Calculated properties

Crystal, Symmetry, Case, Theory, Remark, Result, lab value
ordered Sn₀.₅₆₂₅Si₀.₄₃₇₅, Cmm2, -1.6% isotropic strain within the (001) plane, DFT (PBEsol), -, "DOS within ~0.4 eV of E_F 0.093 states/eV per atom; E_strain 4.663 meV per atom; average in-plane normal stress (+ tensile, − compressive) -1.612 GPa", -
CePbGa2O6, R32, -0.75% uniaxial strain along [0001], DFT (PBE), -, E_strain 0.508 meV per atom; uniaxial stress (tension positive) -1.510 GPa, -
NaSbS₃, R3c, -, PET-OMAD-S (machine-learned potential), -, ΔE_f -0.30 eV per atom, -
TlKMnF₄, I4mm, -, CHGNet 0.3.0+D3(BJ) (machine-learned potential), -, atomic volume 17.2 Å3/atom, -
Zr5CuPb3, P63/mcm, at 0.5 GPa, DFT (PBE), -, relative volume change -0.482 %, -
ordered Sn₀.₅Ge₀.₅O, -, "sheet, uniaxial Δa/a_0 = +1.2%, with a the shortest lattice vector", DFT (PBE), -, a 5.117 Å; b 5.492 Å; average distance from each atom to its closest neighbor 1.994 Å; geometric thickness (center to center of the outermost atoms) 2.560 Å; distance from germanium to the closest atom in its first coordination shell 1.933 Å; longest Ge–X distance (X = first-shell neighbor) 1.984 Å, -
BiS₃, R3m, -, PET-OMAD-S (machine-learned potential), -, ΔE_f 0.11 eV per atom, -
ordered W₀.₅Mo₀.₅Te₂, -, "sheet, isotropic in-plane strain of +2.4%", Stillinger-Weber (force field), without LO-TO splitting, highest-frequency Γ mode without LO–TO splitting 316 1/cm, -
Heusler FeCo₂Ge, Fm3̄m, -, WC, -, average v_F 2.435 10⁵ m/s; largest local magnetic moment (spin contribution) 2.757 μ_B, -
WSeTe, P6₃mc, -, r²SCAN+rVV10, -, ΔE_f -0.32 eV per atom, -
TiSiC₂, P3m1, +1.2% isotropic strain within the (0001) plane, hybrid DFT (HSE06), -, calculated band gap 1.72 eV, -
ZnSn₂GeO₄, Cm, -2.4% isotropic strain within the (100) plane, DFT (PBE), -, atomic volume 16.3 Å3/atom, -
Li₄Fe₃Ge, R32, -, DFT (PBE), -, ΔE_f 0.19 eV per atom, -
AlBN₂, P4̄m2, -1% isotropic strain within the (100) plane, DFT (PBE), -, effective mass of electrons 0.42 mₑ, -
KSnF₃, Pm3̄m, -, DFT (PBE), doubtful, effective mass of electrons 0.42 mₑ, -
Cr3Si-type Mo₃Pt, -, "uniaxially strained by -2.4% along [111], zero transverse strain", MACE-MPA-0 (machine-learned potential), -, E_strain 11.56 meV per atom; uniaxial stress (tension positive) -10.39 GPa, -
ordered Ga₀.₅Al₀.₅Bi, P4̄m2, "ε_[001] = +2%, uniaxial", PET-OMat-S+D3(BJ) (machine-learned potential), -, E_strain 1.641 meV per atom; uniaxial stress (tension positive) 0.816 GPa, -
LaYO₃, P3m1, -, DFT-LDA, -, calculated minimum direct energy gap 4.288 eV, -
ordered InGa₀.₅Al₀.₅O₃, R3, -, HSE06@PBE, -, calculated band gap 3.76 eV, -
In₃PAsN, Pm, -, PW91, -, atomic volume 23.8 Å3/atom, -
Ge₂Si, P3m1, -, HSE06@PBE, -, calculated band gap 1.03 eV, -
Co3Sn2S2, R-3m, -2% biaxial strain in the (11-20) plane, DFT-LDA, -, "DOS within ~0.2 eV of E_F 0.626 states/eV per atom; spin polarisation near the Fermi level 9.03 %; largest local magnetic moment (spin contribution) 0.215 μ_B; E_strain 9.159 meV per atom; average in-plane normal stress (+ tensile, − compressive) -5.092 GPa", "unstrained Co3Sn2S2 (rhombohedral shandite, R-3m): ordered moment 0.3 μB (for Co, earlier transport measurements as cited)"
Li₂Cd₂NAs, R3m, at 15 GPa, DFT (PBEsol), -, DOS within ~0.2 eV of E_F 0.084 states/eV per atom, -
InTe, -, "sheet, on the lattice of InSe", SCAN, -, ionization potential (IP) 5.20 eV, -